Compound  Space group  Case  expt.  Method  Remark  Result
Ta4WC5  C2/m, monoclinic  -  -  r²SCAN  -  volume 11.0 Å³/atom
NiPdGe2(100)  Pmn2_1, orthorhombic  5.3-Å-thick slab  -  r²SCAN  -  density of states within about 0.2 eV of the Fermi level 0.401 states/eV per atom
MoMn  Cmmm  (010) surface, 12.7 Å film  -  PET-OMat-S (machine-learned potential)  -  surface energy 2.56 J/m2
ScInCd2Al2O8  Pm, monoclinic  -  -  GGA-PBE  -  electron effective mass 0.30 m_e
rock salt PbSe  -  neutral Pb self-interstitial (Pb_i), calculated in a cell of 32 atoms  undoped PbSe (Fm-3m): band gap = 0.27 eV (powder, diffuse reflectance)  HSE  -  theoretical widest gap near the Fermi level 0.474 eV; theoretical gap between filled and empty levels 0.000 eV; largest spin moment on one atom 0.183 μB
SnGeO4  Cmmm  (010) surface, 6.6 Å film  -  GGA-PBEsol  -  electron affinity 6.38 eV
RuRhGa2  Fm-3m, cubic  -  -  WC  doubtful: it includes the strain energy of another functional's geometry  formation energy -0.55 eV/atom
MgZnSe2  P3m1  (11-20) surface, 6.1 Å film  -  DFT-LDA  -  theoretical smallest direct gap 2.395 eV
SnSe2  -  nanosheet  -  r²SCAN  -  ionization potential 6.37 eV
VPd3Ni2Si3  Amm2, orthorhombic  -  -  GGA-PBEsol  -  volume 12.9 Å³/atom
W2MoSi6  C222, orthorhombic  -  -  GGA-PBE  doubtful: it includes the strain energy of another functional's geometry  formation energy -0.32 eV/atom
Cd3SSe2(10-10)  P-3m1, trigonal  6.8-Å-thick slab  -  optB88-vdW  doubtful: it includes the strain energy of another functional's geometry  surface energy 0.75 J/m2